Simulation summary

formula, symmetry, system, functional, remark, result, experimental value
Al₄InP₄Sb, No. 160, "+3% equibiaxial strain in (0001), other strain components zero", SCAN, -, me* 0.38 m₀, -
Nb4GaC3, P63/mmc, -, vdW-DF2, -, DOS near EF (about ±0.4 eV) 0.318 states/eV per atom, -
C12H12N2Te2, P-1, +2.4% uniaxial strain along [001], rVV10, -, "mh* (harmonic average over directions) 1.116 m₀; energy relative to the unstrained structure 0.177 meV/atom; uniaxial stress (+ tensile, − compressive) 0.213 GPa", -
ZrAgAl, P-62m, -, PET-OMAD-S (machine-learned potential), -, average volume per atom 18.3 Å3/atom, -
C₁₀H₈BrN₃O₂, No. 11, under biaxial strain of -2% in the (001) plane, vdW-DF-cx, doubtful, me* 8.42 m₀, -
Ge4Te3Se, Pm-3m, -, DFT-PBEsol, -, mass density 6.337 g/cm^3; mean nearest-neighbor separation 2.910 Å; unit-cell parameter a 5.820 Å; average distance from the Ge site to its 6 nearest neighbors 2.910 Å, -
Fe₂Ni₅Pd₂, No. 12, under biaxial strain of -1.5% in the (010) plane, EAM (force field), -, average volume per atom 12.0 Å3/atom, -
AuGaSnSe4, I-4, -, DFT (r2SCAN), -, ΔEf -0.41 eV per atom, -
F₆NiPb₂, No. 164, -, PBEsol+DMFT, -, largest screened d-shell local moment in the paramagnetic phase 1.924 μ_B; highest instantaneous on-site magnetic moment of the d electrons 1.944 μ_B, -
AlRu7, P2/m, -, SevenNet-0 (machine-learned potential), -, average volume per atom 14.0 Å3/atom, -
PtSe₆TaTi, No. 8, at 1 GPa, vdW-DF-C09, -, DOS near EF (about ±0.2 eV) 0.538 states/eV per atom, -
β-Cr₂N, No. 162, -, DFT-PBEsol, -, average volume per atom 9.4 Å3/atom, volume = 9.97 Å³/atom (diffraction)